[optB88-vdW] orthorhombic ordered GeS₀.₅Se₀.₅ in Pmn2₁, no. 31: cell volume per atom = 24.1 Å³ per atom
[PET-OMat-S (machine-learned potential)] monoclinic NiPt₃GeSi₃ in Pm, no. 6: cell volume per atom = 15.0 Å³ per atom
[DFT-PBEsol] FeB-type YNi in Pnma, -1.6% biaxial strain in the (001) plane: cell volume per atom = 19.1 Å³ per atom; vs experimental value: unstrained YNi (Pnma): volume 20.34 Å³/atom (diffraction)
[TPSS] V4CN3 in Pm-3m: cell volume per atom = 8.8 Å³ per atom
[DFT-PBE] FeCo2Ni2 in I4/mmm: cell volume per atom = 11.1 Å³ per atom
[CHGNet 0.3.0 (machine-learned potential)] tetragonal Y₂O₃ in P4̄2₁c, no. 114, biaxially strained by +0.8% in the (110) plane: cell volume per atom = 18.8 Å³ per atom; vs experimental value: unstrained Y2O3 (Ia-3): volume 14.89 Å³/atom (diffraction)
[GFN1-xTB (tight binding)] rhombohedral ordered Sn₀.₂₅Si₀.₇₅ in R3m, no. 160, biaxially strained by -1.5% in the (0001) plane: cell volume per atom = 23.9 Å³ per atom
[DFT-PBE] monoclinic Nb₂V₄N₃ in C2/m, no. 12: cell volume per atom = 11.6 Å³ per atom
[DFT-PBE] rock-salt VN: cell volume per atom = 8.7 Å³ per atom; vs experimental value: volume 8.82 Å³/atom (293 K, diffraction)
[PET-OMat-S (machine-learned potential)] TaNbC2 in P-6, +1.5% uniaxial strain along [0001]: cell volume per atom = 12.4 Å³ per atom
[DFT (LDA)] rhombohedral Zr₂Hf₂C₃N in R3m, no. 160, +2% uniaxial strain parallel to [0001]: cell volume per atom = 12.2 Å³ per atom
[MS2] cuprite (Cu₂O), biaxially strained by -1.2% in the (001) plane: cell volume per atom = 12.8 Å³ per atom; vs experimental value: unstrained Cu2O (Pn-3m): volume 12.97 Å³/atom (diffraction)
[DFT (LDA)] monoclinic Cu₂Pt in C2/m, no. 12: cell volume per atom = 12.3 Å³ per atom
[DFT-PBE] orthorhombic SnMnCs₂Te₄ in Fddd, no. 70, +2.4% uniaxial strain parallel to [010]: cell volume per atom = 44.7 Å³ per atom; vs experimental value: unstrained SnMnCs2Te4 (Fddd): volume 41.67 Å³/atom (diffraction)
[PET-OMat-S (machine-learned potential)] tetragonal Zr₂Ag in I4/mmm, no. 139: cell volume per atom = 21.5 Å³ per atom; vs experimental value: volume 21.08 Å³/atom (diffraction)
[DFT-PBE] tetragonal Ca₂SrF₆ in I4/mmm, no. 139, biaxially strained by -1% in the (001) plane: cell volume per atom = 14.7 Å³ per atom
[DFT-PBE] rhombohedral ordered Mg₀.₄Cd₀.₆O in R3m, no. 160: cell volume per atom = 15.2 Å³ per atom
[GFN1-xTB (tight binding)] hexagonal MoNbS₄ in P6̄m2, no. 187, -1% uniaxial strain parallel to [11̄00]: cell volume per atom = 16.9 Å³ per atom
[PET-OMat-S (machine-learned potential)] hexagonal Pt₂Si in P6₃/mmc, no. 194: cell volume per atom = 15.2 Å³ per atom; vs experimental value: Pt2Si (I4/mmm): volume 15.49 Å³/atom (diffraction)
[SevenNet-0 (machine-learned potential)] rhombohedral Nb₂LiKO₆ in R32, no. 155, under 4 GPa: cell volume per atom = 12.2 Å³ per atom
[GFN1-xTB (tight binding)] cubic ordered Sn₀.₃₇₅Ge₀.₆₂₅ in P4̄3m, no. 215: cell volume per atom = 27.1 Å³ per atom
[GFN1-xTB (tight binding)] cubic NiSi₂ in Fm3̄m, no. 225: cell volume per atom = 15.0 Å³ per atom; vs experimental value: volume 13.17 Å³/atom (diffraction)
[PET-OMat-S (machine-learned potential)] tetragonal Al₅PtW₂ in P4/mmm, no. 123: cell volume per atom = 15.4 Å³ per atom
[PET-OMat-S (machine-learned potential)] tetragonal SnZrSr₂O₆ in I4/m, no. 87, biaxially strained by +1% in the (110) plane: cell volume per atom = 14.2 Å³ per atom